First-principles data

Task: estimate the GGA-PBEsol result for monoclinic Fe₃PtNi₄ (space group C2/m) ((010) in-plane biaxial strain of -1.5%).
Answer: electronic density of states near the Fermi level (within about 0.2 eV) 0.758 states/eV per atom, spin polarisation of the electronic states near the Fermi level -51.10 %, max. atomic spin moment m_s 2.774 Bohr magnetons, ΔE vs. the undeformed cell 4.222 meV/atom and mean in-plane stress σ_∥ (positive = tensile) -4.063 GPa

Q: What does PET-OMAD-S (machine-learned potential) give for orthorhombic In₃AlP₂Sb₂ (space group Amm2)?
A: The bulk elastic modulus is 54 GPa.

Q: What does PET-MAD-S 1.6+D3(BJ) (machine-learned potential) give for trigonal CsInZnF₆ (space group P312)?
A: The lowest q = 0 optical phonon frequency ν_opt (minus sign if imaginary) is 64.73 cm-1.

Q: What does AM05 give for C5H5NTe3 (space group P-1)?
A: The calculated minimum direct band gap is 0.491 eV.

Q: What does MACE-MPA-0 (machine-learned potential) give for HfNiGe (space group P4/nmm) (remark: without LO-TO splitting)?
A: The highest phonon wavenumber at q = 0 (without LO–TO splitting) is 226 cm-1.

Q: What does GGA-PBEsol give for tetragonal Sr₄Zn₈SnGeSi₆ (space group I4̄2m)?
A: The electronic density of states near the Fermi level (within about 0.4 eV) is 0.184 states/eV per atom.

Q: What does GGA-PBEsol give for cubic tantalum (space group Fm3̄m)?
A: The electronic density of states near the Fermi level (within about 0.2 eV) is 1.208 states/eV per atom, the average Fermi velocity is 5.712 10⁵ m/s and the energy relative to the Cccm phase is 151.6 meV/atom.

Q: What does rVV10 give for monoclinic C₄H₁₂CuN₂O₄ (space group P2₁/c) (under 0.5 GPa pressure) (remark: doubtful: two programs disagree under rVV10)?
A: The m_h* (harmonic average over directions) is 5.274 m_0.

Task: estimate the GGA-PBEsol result for rhombohedral LiUO₃ (space group R3̄c).
Answer: calculated band gap 0.26 eV

Q: What does TPSS give for orthorhombic ordered In₀.₅Al₀.₅N (space group Pmc2₁)?
A: The electron effective mass m* is 0.16 m_0.

Q: What does r²SCAN+rVV10 give for PtSe2 (space group P21/c)?
A: The average Se-site bond length (3 nearest neighbors) is 2.434 Å.

Task: estimate the MGGAC result for monoclinic TlCrIO₆ (space group C2) (all spins aligned parallel).
Answer: net magnetization 0.22 μ_B/atom

Q: What does PBEsol+U give for rhombohedral YNi₂TaO₆ (space group R3)?
A: The net magnetization is 0.00 μ_B/atom.

Q: What does HSE give for LaAgO2 (space group P63/mmc) (on the lattice of GdAgO2)?
A: The calculated band gap is 4.21 eV.

In experiments on SrZrO3 (Pnma), the volume is 13.79 Å³/atom (diffraction).
Q: What does rigid-ion Morse (force field) give for tetragonal SrZrO3 (space group I4/mcm)?
A: The V/N is 14.1 Å³/atom.

Task: estimate the r²SCAN result for rhombohedral ordered HgSe₀.₇₅Te₀.₂₅ (space group R3m).
Answer: V/N 31.1 Å³/atom

Q: What does r²SCAN give for V2CoNi3 (space group P4/mmm)?
A: The V/N is 11.3 Å³/atom.

Task: estimate the r²SCAN result for rhombohedral BeZn₄Se₂Te₃ (space group R3m).
Answer: enthalpy of formation -0.63 eV/atom

As measured, unstrained Ni3Al (Cu3Au type, Pm-3m) has a band gap of 0 eV (a metal, no gap).
Q: What does HSE give for gamma′-Ni3Al (space group Pm-3m) (+0.8% uniaxial strain along [111])?
A: The calculated band gap is 0.00 eV.

Q: What does rev-vdW-DF2 give for trigonal Sn₂PtSe₆ (space group P3̄m1) (in the Sn₂PtS₆ lattice)?
A: The arithmetic mean of the Voigt and Reuss shear moduli is 28.56 GPa, the polycrystalline Young's modulus (Hill) is 76.32 GPa, the stiffness matrix element C11 is 164.8 GPa, the stiffness matrix element C12 is 69.11 GPa, the stiffness matrix element C13 is 53.86 GPa and the stiffness matrix element C33 is 76.57 GPa.

Q: What does HSE give for Ca3NdPd4 (space group P4/mmm)?
A: The net magnetization is 0.11 μ_B/atom.

Task: estimate the HSE result for monoclinic ordered Zn₀.₅Hg₀.₅S (space group P2₁/m) (in the CdHgS₂ lattice).
Answer: electron effective mass m* 0.22 m_0

Task: estimate the r²SCAN result for rhombohedral MgTcF₆ (space group R3̄) (under 10 GPa pressure).
Answer: V/N 10.5 Å³/atom

Q: What does GGA-PBEsol give for triclinic Pb₂Cd₂SnSe₅ (space group P1̄) (under 2 GPa pressure) (remark: doubtful: the gap is so narrow that the bands may be inverted)?
A: The m_h* (harmonic average over directions) is 0.305 m_0.

As measured, UCu2Si2 (I4/mmm) has an ordered moment of 2 μB (for U, neutron powder diffraction).
Task: estimate the PBEsol+SOC result for tetragonal UCu₂Si₂ (space group P4/nmm).
Answer: electronic density of states near the Fermi level (within about 0.2 eV) 1.458 states/eV per atom, max. atomic spin moment m_s 1.633 Bohr magnetons and largest single-atom μ_orb (magnitude) 2.329 Bohr magnetons

Task: estimate the MACE-MPA-0 (machine-learned potential) result for rhombohedral calcium hafnium sulfide (space group R3̄).
Answer: arithmetic mean of the Voigt and Reuss shear moduli 24.30 GPa, polycrystalline Young's modulus (Hill) 64.25 GPa, stiffness matrix element C11 101.7 GPa, stiffness matrix element C12 54.13 GPa, stiffness matrix element C13 38.95 GPa and stiffness matrix element C33 81.58 GPa

Task: estimate the rMS-RPBEl result for hexagonal CaPdP (space group P6₃/mmc) ((101̄0) in-plane biaxial strain of -1%).
Answer: electronic density of states near the Fermi level (within about 0.2 eV) 0.567 states/eV per atom, ΔE vs. the undeformed cell 1.743 meV/atom and mean in-plane stress σ_∥ (positive = tensile) -1.388 GPa

Q: What does GGA-PBEsol give for rhombohedral HgCdSTe (space group R3m) (remark: without LO-TO splitting)?
A: The highest phonon wavenumber at q = 0 (without LO–TO splitting) is 257 cm-1.

Q: What does GFN1-xTB (tight binding) give for 1T-NbS2 (space group P-3m1)?
A: The electronic density of states near the Fermi level (within about 0.2 eV) is 1.103 states/eV per atom, the average Fermi velocity is 2.097 10⁵ m/s and the energy relative to the R3m phase is 12.75 meV/atom.

Q: What does DFT-LDA give for tetragonal ZrHf₄Co (space group P4/mmm) (uniaxial [001] strain of +2.4%)?
A: The electronic density of states near the Fermi level (within about 0.2 eV) is 1.115 states/eV per atom.

Task: estimate the GGA-PBEsol result for tetragonal K₂HfClBr₅ (space group I4mm) (in the Rb₂HfClBr₅ lattice).
Answer: calculated minimum direct band gap 3.052 eV

Task: estimate the r²SCAN result for monoclinic MnS₆F₂ (space group C2/m) (spin-polarized, FM).
Answer: net magnetization 0.56 μ_B/atom